{"formula": "WMoS2Se2", "sg": "Cm", "case": "2D sheet, 3 layers", "measured": "WMoS2Se2 (alloy, P63/mmc): optical gap = 1.74 eV (nanostructure, UV-Vis absorbance)", "xc": "r2SCAN+D3(BJ)", "theoretical band gap [eV]": 1.13}
{"formula": "CdZn3S3Se", "sg": "P3m1", "case": "magnesium dopant on a zinc site (MgZn) (next to 4 S), under +3% of biaxial strain in the (0001) plane (on the ordered crystal's own axes), 1 in 12", "xc": "DFT-PBEsol", "ΔE_sub [eV]": -1.37}
{"formula": "Ga4Al4N4AsP3", "sg": "R3m", "xc": "AM05", "DOS within ~0.4 eV of EF [states/eV per atom]": 0.092}
{"formula": "Ta2CAl", "sg": "R-3m", "measured": "Ta2CAl (211 MAX phase, P63/mmc): band gap = 0 eV (a metal, no gap)", "xc": "DFT-PBE", "theoretical band gap [eV]": 0.00}
{"formula": "4H-PbI2", "sg": "P6_3mc", "measured": "PbI2 (P63mc): band gap = 2.44 eV (nanostructure, 27 nm, band-edge photoluminescence peak wavelength)", "xc": "DFT (LDA)", "theoretical band gap [eV]": 2.03}
{"formula": "CsKSnCl6 (110) surface", "sg": "F-43m", "case": "3.7 Å film", "xc": "DFT-PBE", "electron affinity [eV]": 4.18}
{"formula": "AlAs", "case": "phosphorus dopant on an arsenic site (PAs), 1 in 16", "xc": "DFT-r2SCAN", "lattice constant a [Å]": 5.664, "mean distance between the dopant and its 4 nearest neighbours [Å]": 2.391, "ΔV/V (per-atom volumes) [%]": -0.696}
{"formula": "NbSn2S4Se2", "sg": "Cm", "case": "sheet, 1 layer", "xc": "DFT-r2SCAN", "DOS within ~0.2 eV of EF [states/eV per atom]": 0.207}
{"formula": "wurtzite MgTe", "measured": "band gap = 3.49 eV (β, wurtzite, direct)", "xc": "PW91", "theoretical band gap [eV]": 2.38}
{"formula": "Fe2AlGaF10", "sg": "C2/m", "xc": "SevenNet-0 (machine-learned potential)", "Voigt–Reuss–Hill shear modulus [GPa]": 36.28, "aggregate Young's modulus Y (VRH) [GPa]": 95.87, "Γ-point frequency of the computational cell's topmost phonon branch [cm⁻¹]": 616.0, "enthalpy of mixing ΔH_mix from the Immm end members FeAlF5 and FeGaF5 [meV per atom]": 0.940, "VRH Poisson's ratio": 0.321, "aggregate compressional wave velocity VP [km s⁻¹]": 6.113}
{"formula": "Mg3P2 (11-20) surface", "sg": "P-3m1", "case": "8.3 Å film", "xc": "HSE06@PBE", "ionization potential [eV]": 4.75}
{"formula": "BiSbSeTe2", "sg": "R3m", "xc": "PBE+D3(BJ)", "c33 [GPa]": 48.30, "c44 [GPa]": 31.91, "VRH Poisson's ratio": 0.240}
{"formula": "SrCu2As2", "sg": "Fmmm", "xc": "DFT-PBE", "DOS within ~0.4 eV of EF [states/eV per atom]": 0.374}
{"formula": "rhombohedral LaGaO3", "sg": "R-3c", "case": "fluorine dopant on an oxygen site (FO), 4.17% F", "measured": "undoped LaGaO3 (orthorhombic perovskite, Pnma): band gap = 4.4 eV", "xc": "DFT-PBE", "theoretical largest energy gap near the Fermi level [eV]": 2.873, "theoretical energy separation between the highest filled and lowest empty states [eV]": 0.000}
{"formula": "ordered Zr0.5Ti0.5Si2 (010) surface", "sg": "Amm2", "case": "7.2 Å film", "xc": "DFT-PBEsol", "specific surface energy [J/m2]": 2.14}
{"formula": "ordered Hf0.5Zr0.5Si", "case": "film, in (100) orientation,, about 11 Å thick (on the ordered crystal's own axes), with Ti for the outermost Zr", "xc": "DFT-PBE", "DOS within ~0.2 eV of EF [states/eV per atom]": 0.584}
{"formula": "beta-Lu2Si2O7 (110) surface", "case": "10.6 Å film", "xc": "DFT-PBE", "⟨dNN⟩ [Å]": 1.737, "slab thickness between the outermost nuclei [Å]": 9.567, "shortest interatomic contact [Å]": 1.628}
{"formula": "Cd2Zn2S3Te", "sg": "P3m1", "xc": "DFT-PBE", "theoretical energy separation between the highest filled and lowest empty states [eV]": 0.000}
{"formula": "MnFe2", "sg": "Cmmm", "xc": "MEAM (force field)", "V/N [Å³ per atom]": 11.9}
{"formula": "Fe4Co (001) surface", "sg": "I4/mmm", "case": "14.1 Å film", "xc": "DFT-PBEsol", "remark": "doubtful", "slab thickness between the outermost nuclei [Å]": 12.64}
{"formula": "Mo5Si3", "sg": "P6_3/mcm", "case": "niobium dopant on a molybdenum site (NbMo) (15-fold site), 1 in 20", "xc": "DFT-PBE", "lattice constant a [Å]": 7.320, "c lattice constant [Å]": 5.077, "mean distance between the dopant and its 15 nearest neighbours [Å]": 2.960, "ΔV/V (per-atom volumes) [%]": 0.518}
{"formula": "ordered In0.75Al0.25N", "sg": "Pm", "xc": "DFT (LDA)", "V/N [Å³ per atom]": 13.9}
{"formula": "Y2Sc2AlPN4", "sg": "Imm2", "xc": "DFT-PBEsol", "enthalpy of formation [eV per atom]": -1.48}
{"formula": "rutile TiO2", "sg": "P42/mnm", "measured": "volume = 10.41 Å³/atom (diffraction)", "xc": "Buckingham (force field)", "V/N [Å³ per atom]": 10.1}